First-principles data

Crystal  Space group  Case  Theory  Volume [Å³ per atom]  experimental value
cubic HfPdCdAl  #216  -  HISS  17.6  -
rhombohedral RbInBiH  #160  -  GGA-PBEsol  31.3  -
monoclinic ordered Mg0.25Hg0.25Zn0.5Te0.25Se0.75  #8  -  r²SCAN  26.6  -
triclinic ordered Ta1.5Nb0.5O3  #2  under uniaxial strain of +1.2% in the [100] direction  PET-OMAD-S (machine-learned potential)  13.4  -
Zn4SeSTe2  Aem2  -  Stillinger-Weber (force field)  24.8  -
orthorhombic Ta3MoSi2  #42  -  GGA-PBEsol  15.4  -
hanawaltite (Hg7O3Cl2)  -  under biaxial strain of -2% in the (001) plane  HSE  23.6  unstrained Hg7O3Cl2 (Pbcm): volume = 22.09 Å³/atom (diffraction)
C6H8N2O2  P21/c  +1% biaxial strain in the (010) plane  rVV10  8.6  unstrained C6H8N2O2 (P21/c): volume = 9.13 Å³/atom (100 K, diffraction)